Simulation summary

Ti7Br16 (Pnnm, no. 58) by r²SCAN+rVV10//rev-vdW-DF2 (remark: not checked against measurements; has imaginary modes; open d shells are described poorly without a U) -> ΔE_f (from solid Ti and Br₂ gas) -1.6 eV atom⁻¹
WO2F2 (tungsten dioxydifluoride) (Cmcm, no. 63) by r²SCAN+rVV10//rev-vdW-DF2 (remark: not checked against measurements; has imaginary modes) -> ΔE_f (from solid W and O₂ gas and F₂ gas) -2.6 eV atom⁻¹
gamma-Nb4N3 (I4/mmm, no. 139) by optB88-vdW//rev-vdW-DF2 (remark: not checked against measurements) -> ΔE_f -1.1 eV atom⁻¹
MoZn7 (Fm-3m, no. 225) by optB88-vdW//rev-vdW-DF2 (remark: not checked against measurements) -> ΔE_f 0.0 eV atom⁻¹
MnP-type nickel monosilicide by r²SCAN+rVV10//rev-vdW-DF2 in VASP -> ΔE_f -0.5 eV atom⁻¹ [experiment: formation enthalpy = -86.3 kJ/mol, or -0.447 eV/atom]
TaN (tantalum mononitride) (P-6m2, no. 187) by PBEsol on rescaled r²SCAN geometries -> ΔE_f -1.3 eV atom⁻¹ [experiment: TaN (hexagonal): formation enthalpy = -251 kJ/mol, or -1.3 eV/atom (298 K)]
Hf3Si2 (P4/mbm, no. 127) by RPBE//rev-vdW-DF2 -> ΔE_f -0.8 eV atom⁻¹
RhBr3 (rhodium tribromide) (C2/m, no. 12) by r²SCAN+rVV10//rev-vdW-DF2 (remark: not checked against measurements; has imaginary modes) -> ΔE_f (from solid Rh and Br₂ gas) -0.8 eV atom⁻¹
AlB2-type zirconium boride by r²SCAN+rVV10//rev-vdW-DF2 (remark: not checked against measurements) -> ΔE_f -1.1 eV atom⁻¹ [experiment: formation enthalpy = -308.78 kJ/mol]
A15 Mo3Si (Pm-3n) by rev-vdW-DF2 -> ΔE_f -0.3 eV atom⁻¹ [experiment: formation enthalpy = -116.5 kJ/mol (cubic)]
IrSi (iridium monosilicide) (Pnma, no. 62) by RPBE on rescaled r²SCAN geometries -> ΔE_f -0.7 eV atom⁻¹ [experiment: formation enthalpy = -134 kJ/mol (298 K)]
TiN (titanium mononitride) (Fm-3m, no. 225) by PBEsol on rescaled r²SCAN geometries -> ΔE_f -1.9 eV atom⁻¹ [experiment: formation enthalpy = -337.86 kJ/mol (298 K)]
ZnP2 (P41212) by r²SCAN+rVV10//rev-vdW-DF2 (remark: not checked against measurements) -> ΔE_f (from solid Zn and black phosphorus) -0.3 eV atom⁻¹
Sc7Cl10 (heptascandium decachloride) (C2/m, no. 12) by rev-vdW-DF2 (remark: not checked against measurements; has imaginary modes; open d shells are described poorly without a U) -> ΔE_f -1.9 eV atom⁻¹
Ti5Si4 (P4_12_12, no. 92) by RPBE//rev-vdW-DF2 -> ΔE_f -0.8 eV atom⁻¹ [experiment: formation enthalpy = -707 kJ/mol (direct reaction calorimetry)]
wurtzite aluminium nitride (P6_3mc, no. 186) by rev-vdW-DF2 (remark: not checked against measurements) -> ΔE_f -1.6 eV atom⁻¹ [experiment: formation enthalpy = -318.4 kJ/mol (wurtzite, 300 K)]
ZrCl4 (zirconium(IV) chloride) (P2/c, no. 13) by optB88-vdW//rev-vdW-DF2 (remark: not checked against measurements; has imaginary modes) -> ΔE_f -2.1 eV atom⁻¹ [experiment: formation enthalpy = -970 kJ/mol (293 K)]
WOF4 (tungsten oxide tetrafluoride) (I4, no. 79) by RPBE//rev-vdW-DF2 (remark: not checked against measurements; has imaginary modes) -> ΔE_f (from solid W and O₂ gas and F₂ gas) -2.5 eV atom⁻¹
Ni4N (Pm-3m) by optB88-vdW//rev-vdW-DF2 (remark: not checked against measurements) -> ΔE_f 0.1 eV atom⁻¹
AlH3 (aluminium hydride) (R-3c, no. 167) by RPBE//rev-vdW-DF2 (remark: not checked against measurements) -> ΔE_f 0.1 eV atom⁻¹ [experiment: formation enthalpy = -12 kJ/mol (hexagonal, 298.15 K)]
δ-Pd2Al3 by optB88-vdW//rev-vdW-DF2 (remark: counts from a falsely ferromagnetic state of an element) -> ΔE_f -0.8 eV atom⁻¹
Sc2C (discandium carbide) (P-3m1, no. 164) by optB88-vdW//rev-vdW-DF2 (remark: not checked against measurements) -> ΔE_f -0.5 eV atom⁻¹
Ta5N6 (P6_3/mcm, no. 193) by r²SCAN+rVV10//rev-vdW-DF2 (remark: not checked against measurements) -> ΔE_f -1.4 eV atom⁻¹
NiBr2 (nickel dibromide) (R-3m, no. 166) by RPBE//rev-vdW-DF2 (remark: not checked against measurements; open d shells are described poorly without a U) -> ΔE_f (from solid Ni and Br₂ gas) -0.4 eV atom⁻¹
RhB (P63/mmc) by rev-vdW-DF2 (remark: not checked against measurements) -> ΔE_f -0.4 eV atom⁻¹
VCl5 (vanadium(V) chloride) (P-1, no. 2) by r²SCAN+rVV10//rev-vdW-DF2 (remark: not checked against measurements; has imaginary modes) -> ΔE_f -1.3 eV atom⁻¹
tetragonal tungsten monoboride by optB88-vdW//rev-vdW-DF2 (remark: not checked against measurements) -> ΔE_f -0.3 eV atom⁻¹ [experiment: formation enthalpy = -66.1 kJ/mol (tetragonal, 298 K)]
Ti3SiC2 (P63/mmc) by PBEsol on r²SCAN geometries -> ΔE_f (against diamond) -0.9 eV atom⁻¹
Ti3P (P4_2/n, no. 86) by r²SCAN+rVV10//rev-vdW-DF2 (remark: not checked against measurements) -> ΔE_f (from solid Ti and black phosphorus) -1.0 eV atom⁻¹
Zr2Zn (I4/mmm) by r²SCAN+rVV10//rev-vdW-DF2 (remark: not checked against measurements; has imaginary modes) -> ΔE_f -0.2 eV atom⁻¹
WAl12 (Im-3, no. 204) by r²SCAN+rVV10//rev-vdW-DF2 -> ΔE_f -0.1 eV atom⁻¹
Mo2C (Pbcn) by optB88-vdW//rev-vdW-DF2 (remark: not checked against measurements) -> ΔE_f -0.1 eV atom⁻¹ [experiment: formation enthalpy = -0.181 eV/atom (orthorhombic, 298 K)]